tetragonal NiPd₆Ti (space group P4/mmm, no. 123), neutral Pd monovacancy (site 2 of 2), relative to the pure elements, supercell of 32 atoms by PET-OMat-S (machine-learned potential) -> defect formation energy 1.63 eV
CsCdZn3As3 (space group Pmm2), neutral Zn vacancy (site 3 of 3), 32-atom cell by HSE06 -> calculated max. energy gap near EF 0.693 eV, calculated occupied-unoccupied gap 0.000 eV
monoclinic Nb₃TaNa₄Se₆Te₂ (space group Cm, no. 8) by PBEsol -> enthalpy of mixing ΔH_mix from the P3m1 end members Na₂Nb₂Se₃Te and Na₂Ta₂Se₃Te 1.257 meV/atom
tetragonal NiMoTi₄ (space group P4/mmm, no. 123) by r²SCAN -> a-axis lattice constant 3.120 Å, unit-cell edge length c 9.457 Å, mass per unit volume 6.243 g/cm³, average nearest-neighbor distance ⟨dNN⟩ 2.660 Å, minimum atomic pair distance r_min 2.636 Å
orthorhombic Pd₃S (space group Cmcm, no. 63), P at the S position, doped with 6.25% phosphorus by optPBE-vdW -> density of states within about 0.4 eV of the Fermi energy 0.586 states/eV per atom
monoclinic Zn₂Ag₃CuSr₄ (space group Cm, no. 8) by BEEF-vdW -> density of states within about 0.4 eV of the Fermi energy 0.554 states/eV per atom, enthalpy of mixing ΔH_mix from the Immm end members Sr₂Cu₂Zn and Sr₂Ag₂Zn 3.940 meV/atom
tetragonal Cu₂PtCo (space group I-4m2, no. 119) by EAM (force field) -> compression modulus 171 GPa
MgMnAu2, (110) film, about 9 Å thick, with Cd for the outermost Mg by HSE03 (remark: doubtful) -> work function 4.41 eV
hexagonal PdCa₆Sb₂ (space group P-62m, no. 189) by rMS-RPBEl -> density of states within about 0.4 eV of the Fermi energy 0.564 states/eV per atom
hexagonal Mo₃Ti₃Ge₂Si (10-10) surface (space group P-62m, no. 189), slab thickness = 18.1 Å by optPBE-vdW -> work function 4.36 eV
monoclinic Al₃In₂BAs₆ (space group Cm, no. 8), Si at the In position (site 2 of 2), 1 of 6 replaced by PBEsol+D3(BJ) (remark: doubtful: it includes the strain energy of another functional's geometry) -> energy of substitution 0.61 eV
trigonal InZnCsCl₆ (11-20) surface (space group P312, no. 149), slab thickness = 12.9 Å by HSEsol -> calculated lowest direct band-gap energy E_dir 4.863 eV
orthorhombic Zn₂Hg₂CdSe₅ (0 1 0) surface (space group Imm2, no. 44), slab thickness = 4.2 Å by HISS -> conduction band minimum below the vacuum level 3.65 eV
NaAlPO4F (space group C2/c), Ge substituting for P, 1 in 4 by MS1 -> net spin magnetization integrated over the cell 1 μB, largest atomic spin magnetic moment 0.366 μB
Sc4PtIn3 (space group P4/mmm), neutral In-on-Pt antisite, 32-atom cell by PBEsol -> density of states within about 0.4 eV of the Fermi energy 0.843 states/eV per atom
orthorhombic Bi₂S₂Se (space group Immm, no. 71) by rev-vdW-DF2 (remark: doubtful: it includes the strain energy of another functional's geometry) -> formation energy -0.37 eV per atom
rhombohedral SnPbSSe (11-20) surface (space group R3m, no. 160), slab thickness = 4.2 Å by r²SCAN (remark: doubtful: the cells may differ in a second way, such as a distortion that only some of them made, so their differences needn't come from the stated change) -> surface energy γ 0.15 J m⁻²
cubic FeVTa₂ (1 1 0) surface (space group Fm-3m, no. 225), slab thickness = 8.7 Å by PBEsol -> surface energy γ 2.88 J m⁻²
tetragonal Al₂Ti (space group I4₁/amd, no. 141), neutral Ti monovacancy, cell size N_atoms = 24 by r²SCAN -> density of states within about 0.4 eV of the Fermi energy 0.422 states/eV per atom
MgAl2O4 (space group Cmcm), Ta substituting for Al, 1 in 12 by r2SCAN+D3(BJ) (remark: doubtful: it includes the strain energy of another functional's geometry) -> energy of substitution 5.03 eV
monoclinic LaAs₂ (0 0 1) surface (space group P2₁/c, no. 14), slab thickness = 20.3 Å by PBEsol -> conduction band minimum below the vacuum level 3.47 eV
tetragonal Pd₆NbMg (space group P4/mmm, no. 123), neutral Mg-on-Nb antisite, relative to the pure elements, supercell of 32 atoms by PBEsol -> defect formation energy 0.50 eV
monoclinic HgCdTe₂ (space group P2₁/c, no. 14) by rVV10 -> average interlayer spacing 6.639 Å
tetragonal PdRh₂Ru (1 1 0) surface (space group P4/mmm, no. 123), slab thickness = 5.7 Å by r²SCAN -> work function 4.92 eV
tetragonal NiHfGe₂ (1 0 0) surface (space group P4/nmm, no. 129), slab thickness = 7.6 Å by MACE-MPA-0 (machine-learned potential) -> surface energy γ 1.56 J m⁻²
rhombohedral Al₃CrZn₂O₈ (space group R-3m, no. 166), neutral Al-on-Zn antisite, cell size N_atoms = 28 by rev-vdW-DF2+U+SOC -> calculated max. energy gap near EF 3.106 eV, calculated occupied-unoccupied gap 0.000 eV
monoclinic In₂Mg₄LiNaSe₈ (space group Pm, no. 6) by PET-OMAD-S (machine-learned potential) -> formation energy -0.98 eV per atom
Hf5Si4 (space group P41212), Sb substituting for Si (site 1 of 2), 1 in 16 by PET-OMat-S (machine-learned potential) -> energy of substitution 1.37 eV
monoclinic CoZrHfSi₂ (space group C2/m, no. 12) by r²SCAN -> formation energy -0.88 eV per atom
YPb3 (space group Pm-3m) by r²SCAN -> a-axis lattice constant 4.861 Å [expt.: a = 4.813 Å (experimental value quoted from Havinga et al. 1970)]
monoclinic GaCo₄Y₄ (space group C2/m, no. 12), neutral Co interstitial, cell size N_atoms = 27 by optPBE-vdW -> density of states within about 0.4 eV of the Fermi energy 1.039 states/eV per atom
CuLa₃O₆, (110)-oriented slab, thickness ≈ 10 Å, indices referred to the ordered cell, S substituted for the outermost O by PBEsol -> average nearest-neighbor distance ⟨dNN⟩ 2.098 Å, thickness between the outermost atoms 9.671 Å, nearest-neighbour separation between a substitutional atom and the host film 2.181 Å